First-principles data

According to r2SCAN0, rutile ZnF2 (space group P42/mnm) has a cell parameter a of 4.677 Å and a lattice constant c of 3.110 Å. When it is measured, a = 4.73, c = 3.15 Å (C4 (rutile) type).
According to r²SCAN, Sc5Sn3 (space group P63/mcm) has a net magnetic moment μ of 0.0 μ_B/atom.
At the vdW-DF2 level, YbP (space group Fm-3m) shows a G_iso of 35.2 GPa, an E_iso of 88.2 GPa, a polycrystalline Poisson's ratio ν of 0.254, a C11 of 137 GPa, a C12 of 21.2 GPa and a C13 of 21.2 GPa. Experiment gives YbP (Fm-3m) a C11 of 270.3 GPa (NaCl structure, single crystal, Brillouin scattering) and a C12 of 150.4 GPa (NaCl structure, single crystal, Brillouin scattering).
At the r2SCAN0 level, rock-salt BaSe (space group Fm-3m) shows an ε∞ of 4.40. When it is measured, the electronic permittivity is 4.97 (rock-salt).
According to G0W0 and the Wannier-Mott model, for the lowest exciton, which may be dark or indirect, marcasite-type RuAs2 (space group Pnnm) (on the r2SCAN structure) (remark: estimated for the indirect exciton, with the direct one at 1.09 eV, and with the binding by the Wannier–Mott model) has a computed optical gap E_opt of 0.83 eV. Experiment gives RuAs2 (Pnnm) an optical gap of 0.8 eV (powder, 295 K, approximate, diffuse reflectance).
According to RPBE, filled skutterudite LaRu4P12 has a net magnetic moment μ of 0.0 μ_B/atom.
According to r²SCAN, Rb3Sb2Br9 (space group P-3m1) has a V/N of 37 A^3/atom. Measurements on it find a volume of 37.89 Å³/atom (diffraction).
At the vdW-DF2 level, FeGe2 (space group I4/mcm) shows a V/N of 16 A^3/atom.